Computed values

1. GeIBr2 [C2/m, #12], at a pressure of 8 GPa: rVV10 atomic volume 27.3 A^3/atom
2. MgZrRu4 [F-43m, #216]: HSE06 atomic volume 15.7 A^3/atom
3. CaZn2Ag2 [I4/mmm, #139]: MS-B86bl atomic volume 20.4 A^3/atom
4. Zr4CN3 [P-3m1, #164]: r2SCAN+SOC atomic volume 12.3 A^3/atom
5. Sc2GaAlN4 [P4/mmm], at 1.5 GPa: PBEsol atomic volume 10.1 A^3/atom
6. GaAl3P3Sb [Cm, #8], -3% [010] uniaxial strain: r2SCAN atomic volume 22.1 A^3/atom
7. Hg2Pd3 [C2/m, #12]: PBEsol atomic volume 16.4 A^3/atom
8. ScRhPtPd [Pmmm]: optB88-vdW atomic volume 15.8 A^3/atom
9. indium niobate [C2/m, #12]: r2SCAN atomic volume 14.3 A^3/atom [experiment: InNbO4 (P2/c): volume = 11.96 Å³/atom (diffraction)]
10. Y3TaS7 [Cmcm, #63]: r2SCAN atomic volume 23.2 A^3/atom
11. HfZrTi2Ta4Ge4 [Amm2]: PBEsol atomic volume 17.4 A^3/atom
12. Ca2Sn2GeP [P4mm, #99]: PET-MAD-S 1.6 (machine-learned potential) atomic volume 26.7 A^3/atom
13. Sr2ZnCd3Al2Si2 [C2, #5]: HISS atomic volume 22.3 A^3/atom
14. CsRb4F5 [C2/m]: PBEsol+D3(BJ) atomic volume 21.4 A^3/atom
15. Pd5Ag4 [I4/mmm, #139]: SG4 atomic volume 15.4 A^3/atom
16. In3N2As [I-4m2]: LDA atomic volume 18.6 A^3/atom
17. CaMg2Al2 [I4/mmm]: PET-OMat-S (machine-learned potential) atomic volume 24.2 A^3/atom
18. InGa4PBi4 [R3m]: PET-OMat-S (machine-learned potential) atomic volume 32.4 A^3/atom
19. Sr2Cu2MgO2Se2 [I4/mmm, #139]: r2SCAN+rVV10 atomic volume 16.5 A^3/atom
20. LiGaSTe [Cc, #9]: vdW-DF3-opt1 atomic volume 24.2 A^3/atom
21. Ba2IrCu [R3m, #160], biaxial ε∥ = +1.5%, (0001) plane: LDA atomic volume 32.7 A^3/atom
22. Al4SnO8 [C2/m, #12]: MACE-MPA-0 (machine-learned potential) atomic volume 10.9 A^3/atom
23. gadolinium fluorosulfide [P4/nmm, #129]: SevenNet-l3i5+D3(BJ) (machine-learned potential) atomic volume 16.6 A^3/atom [experiment: volume = 16.75 Å³/atom (diffraction)]
24. NbAg4 [I4/m, #87]: PET-OMAD-S (machine-learned potential) atomic volume 16.7 A^3/atom